How well do first-principles methods describe OsF6 (Pnma)?

### Density
| source | value | notes |
|---|---|---|
| measured | 5.1 g/cm³ | orthorhombic |
| r²SCAN+rVV10 | 5.48 g/cm³ | calculated |

### Volume
| source | value | notes |
|---|---|---|
| measured | 14.16 Å³/atom | diffraction |
| r²SCAN+rVV10 | 13.17 Å³/atom | calculated |